When the orthorhombic Zn$_3$SSe$_2$(100) surface [Cmc2$_1$] (5.9 Å slab) is calculated with PBE+D3(BJ), the ionization potential is 6.1 eV. We ran r²SCAN on the (010) surface of Pt2Mo-type VNi2 [Immm] (7.1 Å film) and found that its density of states within about 0.2 eV of the Fermi level is 1.232 states/eV per atom. When a sheet of Mg4I3Br5 is calculated with PBE+D3(BJ), the electron affinity is 2.3 eV. When V$_{\mathrm{Ge}}^{×}$ (site 3 of 6) in orthorhombic SnGe$_3$Si$_3$ [Imm2] (28-site supercell, all Δμ = 0 relative to the elemental phases) is calculated with PBE, the defect formation energy is 2.7 eV. We ran PBEsol on the trigonal InGaNSb(11-20) surface [P3m1] (7.8 Å slab) and found that its computed band gap is 0.2 eV. When Cd substituting for Al (site 2 of 2) in InGa2Al5N8 [P-42m] (1 in 10) is calculated with PBE, the substitution energy is 5.8 eV. When the (110) surface of LiAsSe2 [C2/m] (5.4 Å film) is calculated with HSE06@PBE, the electron affinity is 4.7 eV. When the monoclinic Nb$_2$Cr$_2$CN(010) surface [P2$_1$/m] (4.6 Å slab) is calculated with r2SCAN+rVV10 (remark: doubtful), the work function is 4.2 eV. We ran PBEsol on Al4HfZrC5 [R3m] and found that its lattice constant a is 3.321 Å and its lattice constant c is 40.75 Å. In the lab, LuNi2B2C (I4/mmm) shows a = 3.462 Å (298 K). We ran PBEsol on tetragonal LuNi$_2$B$_2$C (lutetium nickel borocarbide) [I4/mmm] and found that its lattice constant a is 3.426 Å, its lattice constant c is 10.50 Å, its density is 8.782 g/cm³, its mean distance to the nearest neighbour is 1.833 Å and its shortest distance between two atoms is 1.489 Å. When Ta3CN2 [Amm2] is calculated with PBE, the energy of formation is -0.9 eV per atom. When a (110) film of InAs (about 9 Å thick) is calculated with revTPSS, the electron affinity is 3.9 eV. Experimentally, SiO2 (amorphous) has an electron affinity of 0.9 eV (298 K). When the alpha-quartz silicon dioxide(0001) surface [P3$_1$21] (9.1 Å slab) is calculated with HSE06+D3(BJ), the electron affinity is 4.1 eV. We ran MACE-MPA-0 (machine-learned potential) on monoclinic silver copper chloride Ag$_3$Cu$_2$Cl$_5$ [C2/m] and found that its energy of formation is -0.5 eV per atom. We ran MACE-MPA-0 (machine-learned potential) on the trigonal ordered Cd$_{0.5}$Zn$_{0.5}$O(11-20) surface [P3m1] (8.4 Å slab) and found that its surface energy is 0.6 J/m². We ran PBEsol on monoclinic lithium tantalum niobium oxide Li$_2$TaNbO$_6$ [C2] and found that its energy of formation is -2.7 eV per atom. We ran r2SCAN+D3(BJ)-ATM on the monoclinic ordered Hf$_{0.5}$Ti$_{0.5}$O$_2$(001) surface [P2/c] (7.6 Å slab) (remark: doubtful: it includes the strain energy of another functional's geometry) and found that its surface energy is 1.8 J/m². In the lab, VSe2 (P-3m1) shows a work function of 5 eV (film, 1 layer, 300 K, synchrotron photoemission). We ran LDA on a 2D form of trigonal VSe$_2$ (vanadium diselenide) [P-3m1] (2-layer-thick film) and found that its work function is 5.4 eV. We ran vdW-DF-cx on the (100) surface of Co2NiSi6 [Immm] (7.6 Å film) (remark: doubtful: it includes the strain energy of another functional's geometry) and found that its surface energy is 2.0 J/m². When rhombohedral intermetallic Ca$_3$La$_3$Pb$_2$ [R-3m] is calculated with PBE+D3, the density of states within about 0.4 eV of the Fermi level is 0.825 states/eV per atom. We ran PBE0@PBE on the alpha-lithium metaaluminate(11-20) surface (8.4 Å slab) and found that its ionization potential is 7.5 eV. We ran WC on P substituting for S (next to 5 La) in alpha-LaS2 [P21/c] (1 in 16) (remark: doubtful: it includes the strain energy of another functional's geometry) and found that its substitution energy is 3.0 eV. We ran PBEsol on monoclinic In$_5$GaBAlP$_8$ [Pm] and found that its mean electron mass is 0.22 electron masses. When the (010) surface of ScTaO4 [C2/c] (5.4 Å film) is calculated with r²SCAN, the surface energy is 1.3 J/m².